Simulation summary

Zn2Al3GaSe4S4 (P222)
functional: DFT-PBEsol
bulk modulus B: 52 GPa

RuBiAs (P21/c)
functional: DFT-PBEsol
bulk modulus B: 114 GPa

Nb4Mo2Si3Ge (Amm2)
functional: DFT-PBEsol
bulk modulus B: 214 GPa

Mg2SeTe (P4/mmm)
functional: SevenNet-0 (machine-learned potential)
bulk modulus B: 53 GPa

LaRuPdSi2 (I-4m2)
functional: PET-MAD-S 1.6 (machine-learned potential)
bulk modulus B: 104 GPa

Co3PtNi3 (P63/m)
functional: DFT-PBEsol
bulk modulus B: 239 GPa

Ta3NbPd8 (Immm)
functional: DFT-PBEsol
remark: doubtful: it relaxed to a cell whose proportions differ from the given one's by over 8%
bulk modulus B: 228 GPa

LaMn3Ge2 (P63/mmc)
functional: PET-OMat-S (machine-learned potential)
bulk modulus B: 89 GPa

Mn2FePtNi4 (Cmmm)
functional: DFT-PBEsol
remark: doubtful: it relaxed to a cell whose proportions differ from the given one's by over 8%
bulk modulus B: 178 GPa

Ba3Sb2P (P-62m)
functional: DFT-PBEsol
bulk modulus B: 34 GPa

AgCuAl (P21/m)
functional: EAM (force field)
bulk modulus B: 111 GPa

BaCoTaO5 (C2/c)
functional: MACE-MPA-0 (machine-learned potential)
bulk modulus B: 110 GPa

Ni2BiSbO8 (Imm2)
functional: CHGNet 0.3.0 (machine-learned potential)
bulk modulus B: 115 GPa

Sc4RuCu2Ga (R-3m)
functional: PET-OMAD-S (machine-learned potential)
bulk modulus B: 99 GPa

MgScCuZn (F-43m)
functional: DFT-PBEsol
bulk modulus B: 81 GPa

diamond-cubic germanium
functional: DFT-PBEsol
bulk modulus B: 68 GPa
experiment: bulk modulus = 75 GPa (diamond, single crystal, adiabatic)

CdHgZn2S4 (I-4)
functional: Stillinger-Weber (force field)
bulk modulus B: 74 GPa

Ta2Mo9 (P-1)
functional: PET-MAD-S 1.6 (machine-learned potential)
bulk modulus B: 176 GPa

Zr4CoNi (Cmme)
functional: MACE-MPA-0 (machine-learned potential)
bulk modulus B: 122 GPa

Pd2PtSn2 (Cmc21)
functional: DFT-PBEsol
bulk modulus B: 139 GPa

BeCuAgCl4 (I-4)
functional: DFT-PBEsol
bulk modulus B: 26 GPa

cubic perovskite monostrontium ruthenate
functional: PET-OMat-S (machine-learned potential)
bulk modulus B: 150 GPa
experiment: SrRuO3 (orthorhombic perovskite, Pnma): bulk modulus = 192 GPa (powder, 300 K, high-pressure XRD equation of state)

Hf3Rh2PdGaAl2 (Amm2)
functional: DFT-PBEsol
bulk modulus B: 164 GPa

Nb3Cr (C2/m)
functional: PET-OMat-S (machine-learned potential)
bulk modulus B: 183 GPa

Sr2P (Fd-3m)
functional: DFT-PBEsol
bulk modulus B: 20 GPa

Sc6IrAs2 (P-62m)
functional: PET-MAD-S 1.6 (machine-learned potential)
bulk modulus B: 83 GPa

NaGe6 (Cmcm)
functional: DFT-r2SCAN
bulk modulus B: 54 GPa

yttrium monosilicide (P21/m)
functional: PET-MAD-S 1.6 (machine-learned potential)
bulk modulus B: 74 GPa

SnSi8C (Cm)
functional: DFT-PBEsol
bulk modulus B: 95 GPa

ScHfN2 (R-3m)
functional: DFT-PBEsol
bulk modulus B: 245 GPa

La4SiAs2Se (P2/m)
functional: DFT-PBEsol
bulk modulus B: 69 GPa

Fe3Al2Ge (P63/mmc)
functional: SevenNet-0 (machine-learned potential)
bulk modulus B: 175 GPa